First-principles data

[DFT (PBE)] F1 Mg2 Sc1 Se3 [P-6m2, hexagonal], +1.5% biaxial strain in the (0001) plane: strain-induced change in total energy = 4.099 meV/atom, mean in-plane normal stress in the tension-positive convention = 2.399 GPa
[HSE06@PBE] LaAlTa2S8 [Cm], -3% biaxial strain in the (001) plane: calculated min. direct gap = 1.951 eV
[PET-MAD-S 1.6 (machine-learned potential)] hcp Ir [P63/mmc], -2% biaxial strain in the (0001) plane: strain-induced change in total energy = 21.56 meV/atom, mean in-plane normal stress in the tension-positive convention = -12.85 GPa
[DFT (PBEsol)] InCu [Pm-3m]: electronic density of states near the Fermi level (within about 0.2 eV) = 0.396 states/eV per atom, average vF = 10.85 10⁵ m/s
[PET-OMAD-S (machine-learned potential)] Ti8CN3 [C222], at 4 GPa: cell volume per atom = 12.2 A^3/atom
[AM05] Ni1 Si2 [Fm-3m, cubic] (remark: without LO-TO splitting): highest-frequency Γ mode without LO–TO splitting = 336 cm⁻¹
[MACE-MPA-0 (machine-learned potential)] N5 Ti3 V1 Zr1 [I4mm, tetragonal]: cell volume per atom = 10.1 A^3/atom
[DFT (PBE)] O5 Sn1 W1 [Pmn21, orthorhombic], -3% uniaxial strain along [100]: conduction-band effective mass = 0.90 mₑ
[RPBE] Cd3GaN [Pm-3m] (remark: without LO-TO splitting): highest-frequency Γ mode without LO–TO splitting = 319 cm⁻¹
[DFT-LDA] WMoS4, sheet, +2% biaxial strain in its plane: EA = 4.69 eV
[AM05] Cd4 Mg3 S2 Se5 [R3m, rhombohedral], on the lattice of Mg3Zn4S2Se5: calculated min. direct gap = 1.284 eV
[DFT (PBE)] argutite (GeO2), +1.6% uniaxial strain along [100], other dimensions held: calculated min. direct gap = 1.118 eV; vs measured: unstrained GeO2 (rutile, P42/mnm): optical gap 5.35 eV (direct-allowed transition)
[DFT (PBEsol)] hcp Co, -0.8% biaxial strain in the (0001) plane: a = 2.435 Å, length of lattice vector c = 3.989 Å, D_calc = 9.556 g cm⁻³, mean nearest-neighbour (NN) spacing = 2.435 Å, shortest Co–X distance (X in the first shell) = 2.435 Å, maximum distance from Co to its first-shell neighbors = 2.440 Å; vs measured: unstrained Co (hcp, P63/mmc): a = 2.51, c = 4.068 Å (298 K); unstrained Co (hexagonal, P63/mmc): density 8.8 g/cm³ (293 K)
[DFT (PBE)] TaAlB4 [Pmmm] (remark: without LO-TO splitting): highest-frequency Γ mode without LO–TO splitting = 958 cm⁻¹
[PET-MAD-S 1.6 (machine-learned potential)] C1 N1 Ti1 W1 [P3m1, trigonal]: polycrystalline shear modulus in the Voigt-Reuss-Hill approximation = 161.0 GPa, VRH Young's modulus = 406.3 GPa, single-crystal elastic constant C11 = 501.3 GPa, single-crystal elastic constant C12 = 143.4 GPa, single-crystal elastic constant C13 = 169.6 GPa, single-crystal elastic constant C33 = 610.0 GPa
[PET-OMat-S+D3(BJ) (machine-learned potential)] trigonal Te [P3221], -0.75% biaxial strain in the (0001) plane: cell volume per atom = 32.6 A^3/atom; vs measured: unstrained Te (P3221): volume 33.77 Å³/atom (diffraction)
[DFT-LDA] Br1 Ga2 P1 [P-6m2, hexagonal]: conduction-band effective mass = 0.70 mₑ
[PET-MAD-S 1.6 (machine-learned potential)] Al1 F4 Tl1 [C2/c, monoclinic]: enthalpy of formation = -3.28 eV/atom
[DFT-LDA] chalcopyrite AgAlTe2, +3% uniaxial strain along [100]: strain-induced change in total energy = 2.878 meV/atom, σ (uniaxial, tension positive) = 1.095 GPa
[PET-OMAD-S (machine-learned potential)] B2 Si1 Ti3 [P63/mmc, hexagonal]: single-crystal elastic constant C44 = 129.6 GPa
[PET-MAD-S 1.6 (machine-learned potential)] antiperovskite Sc3InC [Pm-3m, cubic]: cell volume per atom = 18.7 A^3/atom
[PBE+D4] w-AlN (remark: without LO-TO splitting): highest-frequency Γ mode without LO–TO splitting = 727 cm⁻¹; vs measured: AlN (F-43m): highest zone-centre phonon 646 cm⁻¹ (film, infrared spectroscopic ellipsometry)
[HSE06@PBE] S2 Se3 Te1 Zn6 [P3m1, trigonal], +1.5% shear strain between [0001] and [1-100]: calculated min. direct gap = 1.166 eV
[DFT (PBEsol)] SrCaRu2O6 [I-42m], -1% uniaxial strain along [100]: electronic density of states near the Fermi level (within about 0.2 eV) = 0.871 states/eV per atom